First-principles data

We ran PBE on an As-for-Te substitution (As_Te) in Sn3Se2Te in P-3m1 (1 in 4) and found that its energy of substitution is 0.63 eV.
When a (11-20) film of MoC (about 7 Å thick, with P for the outermost C) is calculated with LDA, the vacuum work function is 4.77 eV.
When Y2C2IBr in Cm is calculated with PBE+D3(BJ), the enthalpy of formation is -1.17 eV atom⁻¹.
We ran PBEsol on the (100) PbGeSSe surface in Pmn21 (6.0 Å film) (remark: doubtful: the cell's symmetry or starting geometry may have kept it from a lower structure) and found that its VBM depth below vacuum is 4.48 eV.
When Sc3In2AlN6 in P2/m is calculated with LDA (remark: doubtful: it includes the strain energy of another functional's geometry), the ΔE_mix vs. P2/m Sc5AlN6 and P2/m In5AlN6 is 39.52 meV/atom.
We ran MACE-MPA-0 (machine-learned potential) on the neutral S vacancy (V_S) (site 4 of 4) in NbW2SnS8 in P-6m2 (36-atom cell, from the pure elements) (remark: doubtful: it includes the strain energy of another functional's geometry) and found that its defect formation energy is -1.01 eV.
When a sheet of PbGeBr2I2 in P2/m (1 layer) is calculated with rVV10, the electron affinity is 4.44 eV.
We ran LDA (VWN) on the (110) KH surface in Fm-3m (7.9 Å film) and found that its theoretical minimum direct energy gap is 2.832 eV.
When a neutral N vacancy (site 2 of 2) in Ti4CN3 in P4/mmm (32-atom cell, from the pure elements) is calculated with LAK (remark: doubtful: it includes the strain energy of another functional's geometry), the defect formation energy is 2.92 eV.
When a neutral Si-on-W antisite (Si_W) (site 1 of 4) in W4Ge3Si5 in Pm (24-atom cell, from the pure elements) is calculated with PBEsol, the defect formation energy is 4.15 eV.
When Mo2S3Se in P21/m is calculated with rev-vdW-DF2, the V/N is 18.6 Å^3/atom.
When the (10-10) FeSi surface in P63/mmc (7.2 Å film) is calculated with PBE, the vacuum work function is 4.55 eV.
When Ga5PAs4 in R3m is calculated with r2SCAN (remark: doubtful: it includes the strain energy of another functional's geometry), the enthalpy of formation is -0.46 eV atom⁻¹.
When the (110) ScGa surface in Pm-3m (4.7 Å film) is calculated with r2SCAN, the DOS within ~0.2 eV of EF is 0.969 states/eV per atom.
We ran PBE on the (110) Nb3W surface in Fm-3m (9.2 Å film) and found that its surface energy σ is 2.35 J m-2.
We ran PBEsol on the (100) ZrOSe surface in P4/nmm (5.5 Å film) and found that its VBM depth below vacuum is 4.84 eV.
When a neutral Se-on-Te antisite (Se_Te) (site 4 of 4) in Bi3Te2Se in P3m1 (36-atom cell, from the pure elements) is calculated with PBE+D3(BJ) (remark: doubtful), the defect formation energy is -0.25 eV.
We ran PBE on the (010) SnGe surface in Imm2 (13.1 Å film, hydrogen-capped) and found that its E_surf with the bulk solid and H2 molecules as reference states is 0.411 J m-2.
We ran PBE on the (10-10) surface of Re2N in P63/mmc (4.9 Å film) and found that its theoretical electronic band gap is 0.00 eV.
When Pt4Se4TeS3 in P3m1 is calculated with PET-OMat-S (machine-learned potential) (remark: doubtful: it includes the strain energy of another functional's geometry), the enthalpy of formation is -0.34 eV atom⁻¹.
We ran PBE on Fe substituting for Mn in rutile MnF2 in P42/mnm (1 in 8) (remark: doubtful: it includes the strain energy of another functional's geometry) and found that its energy of substitution is 1.54 eV.
In the lab, NaCl (Fm-3m) shows a bulk modulus of 24 GPa (NaCl structure, 298 K, adiabatic). We ran PBEsol on halite (NaCl) and found that its K0 is 27 GPa.
We ran PBEsol on neutral interstitial H (H_i) in LaCuOS in P4/nmm (under +1% of biaxial strain in the (001) plane, 32-atom cell, from the pure elements) and found that its defect formation energy is 2.12 eV.
We ran SevenNet-0 (machine-learned potential) on the (100) surface of TaNb3V2C6 in C2/m (4.6 Å film) and found that its surface energy σ is 2.86 J m-2.
We ran PBE on the (100) BaNiS2 surface in P4/nmm (8.8 Å film) and found that its vacuum work function is 3.94 eV.
In the lab, CuAlS2 (I-42d) shows a volume of 18.57 Å³/atom (diffraction). When chalcopyrite CuAlS2 in I-42d is calculated with r2SCAN, the V/N is 18.3 Å^3/atom.
We ran PBEsol on TaSi2 in P3112 and found that its DOS within ~0.4 eV of EF is 0.306 states/eV per atom.
We ran SevenNet-0 (machine-learned potential) on K2La2Si3CO12 in Pm and found that its V/N is 16.1 Å^3/atom.
We ran PBEsol on the (001) ZrTi4N5 surface in I4/m (4.3 Å film) and found that its vacuum work function is 2.57 eV.
We ran r2SCAN0 on ZrTi3S6O2 in Amm2 and found that its theoretical electronic band gap is 1.71 eV.
When a N-for-O substitution (N_O) (site 3 of 4) in Mg6ZnO7 in R-3m (4.76% N) is calculated with PBE+D3(BJ), the theoretical largest energy gap near the Fermi level is 2.573 eV and the theoretical energy separation between the highest filled and lowest empty states is 0.000 eV.
We ran PBE on Na4PdPtAs4 in C2/m and found that its enthalpy of formation is -0.43 eV atom⁻¹.